Computed values

| Compound | Space group | Case | measured | Theory | Volume per atom [Å³/atom] |
|---|---|---|---|---|---|
| YAl<sub>2</sub> | P6<sub>3</sub>/mmc | - | - | GGA-PBEsol | 19.9 |
| Ba<sub>2</sub>SrMg | Cmmm | - | - | r²SCAN | 51.9 |
| RhCu2 | I4/mmm | - | - | HSEsol | 12.1 |
| LiNi<sub>3</sub> | Pm-3m | - | - | TM | 10.4 |
| Y<sub>4</sub>Ge<sub>2</sub>N | I4/mmm | - | - | GGA-PBEsol | 22.2 |
| BeZn<sub>2</sub>Te<sub>3</sub> | P3m1 | at a pressure of 2 GPa | - | r2SCAN+SOC | 25.7 |
| InAlP<sub>2</sub> | I-42d | - | - | PET-OMat-S (machine-learned potential) | 23.4 |
| wurtzite ZnS | P6<sub>3</sub>mc | biaxially strained by +2% in the (10-10) plane | unstrained ZnS (P63mc): volume 19.81 Å³/atom (diffraction) | CHGNet 0.3.0+D3(BJ) (machine-learned potential) | 19.9 |
| Al2NP | R3m | -2.4% biaxial strain in the (0001) plane | - | DFT-LDA | 14.1 |
| NbNiSi | P4/nmm | - | - | TM | 13.4 |
| Ta<sub>5</sub>Mo<sub>3</sub> | P4/mmm | - | - | vdW-DF2 | 18.1 |
| Hf<sub>3</sub>TiSe<sub>5</sub>Te<sub>3</sub> | P3m1 | at a pressure of 2 GPa | - | BEEF-vdW | 25.8 |